First-principles data

formula	symmetry	system	experimental value	functional	remark	result
V₂Cu₃Sb₄	P6₃/mmc	-	-	r2SCAN + spin-orbit coupling	-	magnetocrystalline anisotropy coefficient -0.10 MJ/m³; magneto-crystalline anisotropy energy E_MCA -0.054 meV per magnetic atom
SrLaAuO₃	Cmcm	197Au Mössbauer spectrum	-	r2SCAN	-	quadrupolar splitting for Au -5.97 mm/s; Vzz(Au) -56.1 ×10²¹ V/m²; η of the EFG at Au 0.11
CoNi4Ir	P-1	-	-	r2SCAN	-	magnitude of e²qQ/h at the Ir site 21.6 MHz; highest Ir NQR frequency 10.9 MHz
MoSi2-type Ti2Pd	I4/mmm	-	-	r2SCAN	-	axial thermal expansivity (1/a)(da/dT) at 300 K 5.8 ppm/K; b-axis CTE at 300 K 5.8 ppm/K; lattice thermal expansion coefficient (1/c)(dc/dT) at 300 K 18.6 ppm/K
Ba₃Cd₂Sb₄	C2/m	holes	-	r2SCAN + spin-orbit coupling	The undoped crystal's own electrons and holes change the coefficient by 10 μV/K or more up to 10²⁰ per cm³ at 300 K, up to 10²⁰ at 600 K and up to 10²¹ at 900 K, and the second set's often at heavier doping and lower temperature too. Those values, of which some even have their sign reversed, hang on the overlap, and on giving electrons and holes the same relaxation time. r2SCAN can close a real gap. HSE06 gives these bands no gap	thermoelectric power at 600 K and a carrier density of 1e+18 cm⁻³ -8 μV/K; thermoelectric power at 600 K and a carrier density of 1e+19 cm⁻³ -6 μV/K; thermoelectric power at 600 K and a carrier density of 1e+20 cm⁻³ 9 μV/K
zinc pyrosulfate	P-1	at 300 K	-	r2SCAN	-	percent of heat-carrying phonon scattering due to four-phonon processes 9; tunnelling contribution as a percentage of thermal conductivity 15
Sc₅Fe₂Cu	I4/mcm	-	-	r2SCAN	-	TC 418 K; magnetic transition temperature from mean-field theory (MFT) 802 K; Curie–Weiss temperature 802 K; width of the magnon spectrum 319 meV
BiScO3	C2/c	Sn on Bi's site, in the growth that favours it most	-	r2SCAN with HSE06 band edges	-	defect formation energy ΔHD,q (q = +1, EF = EV) -0.56 eV
LaSiP3	P21/c	-	-	r2SCAN + spin-orbit coupling	The undoped crystal's own electrons and holes change the coefficient by 10 μV/K or more up to 10¹⁸ per cm³ at 900 K, and the second set's often at heavier doping and lower temperature too. Those values hang on the gap, and on giving electrons and holes the same relaxation time. r2SCAN usually makes a gap too narrow. HSE06 gives these bands a gap of 1.27 eV	intrinsic thermopower along the most conductive direction at 900 K 35 μV/K
pyrite-type PtSb2	Pa-3	-	formation enthalpy = -161 kJ/mol (at 298 K, by direct synthesis calorimetry)	PBE0	-	formation energy -0.64 eV per atom
CaCoIrP2	I-4m2	-	-	r2SCAN + spin-orbit coupling	-	Co orbital magnetic moment (spin quantization axis along c) 0.025 μ_B; m_orb(Co) for M ∥ [1 −1 0] 0.013 μ_B
ErPt₂/zinc oxide (0001) Schottky junction	-	-	-	r2SCAN	-	interfacial energy γ -2.24 J m-2